V2RhPd8 in No. 12 / r²SCAN / average volume per atom 14.6 A^3/atom
Zr6IrGe2 in No. 189 / r²SCAN (remark: metallic, and in good metals electrons carry most of the heat) / K/G 2.29 / P-wave velocity V_P 5.02 km/s / shear wave velocity 2.64 km/s / Debye-averaged speed of sound 2.95 km/s / θ_D 322 K / minimum lattice thermal conductivity κ_min 0.77 W/m-K
C5H4CdN10 in P-1 / r2SCAN + spin-orbit coupling / valence-band spin splitting Δ_v 0.00 meV / valence-band spin-splitting strength α_v 0.00 eV Å / spin-orbit-induced spin splitting in the conduction band 0.00 meV / conduction band spin splitting parameter α_c 0.00 eV Å
K2Mg(CO3)2 in No. 166 / r²SCAN / first-order pressure coefficient of the electronic gap -3.3 meV/GPa / theoretical bandgap volume deformation potential α_V 0.18 eV / theoretical dE_g^dir/d ln V 0.18 eV / bulk modulus 55.1 GPa; vs lab value: bulk modulus = 57 GPa (single crystal, synchrotron single-crystal XRD in a diamond-anvil cell)
Rb2SnCl6 in No. 225 / r2SCAN+rVV10 / Rb 4p electron count per atom (filled states) 6.0 / VBM-referenced center of mass of the occupied Rb 4p partial DOS -8.45 eV / Sn 5s electron count per atom (filled states) 1.0 / VBM-referenced center of mass of the occupied Sn 5s partial DOS -7.62 eV / Sn 5p electron count per atom (filled states) 1.8 / Cl 3p electron count per atom (filled states) 5.5
Pd2InSe3 in P-3m1 / r²SCAN / reflectance dip wavelength 630 nm / dip reflectance 52 %
Sr2PdAuAs2 in No. 187 / r²SCAN / elastic constant C11 144 GPa / elastic constant C12 74.1 GPa / elastic constant C13 28.4 GPa / elastic constant C33 88.9 GPa / elastic constant C44 28.1 GPa
NbSb2 in No. 140 / r²SCAN / Nb 4d electron count per atom (filled states) 4.5 / occupied Nb 4d band centre relative to E_F -2.69 eV / Sb 5s electron count per atom (filled states) 1.6 / occupied Sb 5s band centre relative to E_F -9.93 eV / Sb 5p electron count per atom (filled states) 3.3 / occupied Sb 5p band centre relative to E_F -3.66 eV